Bulk modulus, by material and method

Sb2O3 (Fd-3m). In the lab it is 20 GPa (powder, X-ray diffraction in a diamond anvil cell). Calculations give 17 GPa with DFT (r2SCAN) and 25 GPa with r2SCAN+rVV10.

EuB6 (Pm-3m). In the lab it is 167 GPa (single crystal, 200 K, ultrasonic) and 157 GPa (single crystal, 298 K, X-ray compression). Calculations give 152 GPa with r2SCAN, Reuss's bound at 300 K, 159 GPa with PBE+D3, 152 GPa with DFT (PBE), 159 GPa with DFT (PBEsol) and 158 GPa with DFT (r2SCAN).

NiAs-type NiTe (P63/mmc). Measurements give 103 GPa. Calculations give 100.8 GPa with DFT (PBE), 118.9 GPa with DFT (PBEsol), 112 GPa with r2SCAN+rVV10, 54 GPa with DFT (r2SCAN) and 107.6 GPa with PET-OMAD-S (machine-learned potential).

rock-salt EuSe (Fm-3m). Experiment gives 52 GPa (high-pressure compression), 53 GPa (cubic) and 48 GPa (cubic). Calculations give 57.5 GPa with DFT (LDA), 43.6 GPa with hybrid DFT (HSE06), 50.8 GPa with DFT (PBEsol), 44 GPa with PBE0 and 43.4 GPa with DFT (PBE).

rutile NiF2 (P42/mnm). Experiment gives 120.71 GPa (rutile, 300 K, adiabatic, Hill average from single-crystal elastic constants, ultrasonic pulse), 120.7 GPa (adiabatic), 119 GPa and 119.75 GPa (298 K, isothermal). Calculations give 119 GPa with vdW-DF-cx, 108.1 GPa with DFT (PBE), 126.4 GPa with DFT (PBEsol), 119 GPa with PBE0 and 118 GPa with hybrid DFT (HSE06).

cubic SnO2 (Pa-3). Measurements give 246 GPa (powder, multi-anvil X-ray diffraction). Calculations give 211.6 GPa with DFT (PBEsol), 199.8 GPa with PET-OMat-S+D3(BJ) (machine-learned potential), 189.8 GPa with DFT (PBE), 214.1 GPa with DFT (LDA) and 230 GPa with rigid-ion Morse (force field).

rhombohedral Al4C3 (R-3m). Measurements give 233 GPa. Calculations give 174 GPa with r2SCAN+D4, 159 GPa with DFT (PBE), 171 GPa with DFT (r2SCAN), 161.6 GPa with PET-OMAD-S (machine-learned potential) and 165.5 GPa with DFT (PBEsol).

kagome-staircase Ni3V2O8. Measurements give 139 GPa (orthorhombic kagome staircase, 298 K, third-order Birch-Murnaghan fit, synchrotron X-ray diffraction) and 143 GPa (powder, high-pressure X-ray diffraction to 7.6 GPa). Calculations give 142 GPa with PBE0, 141 GPa with hybrid DFT (HSE06), 146 GPa with r2SCAN+U+rVV10, 148 GPa with DFT (PBEsol) and 146 GPa with DFT (r2SCAN).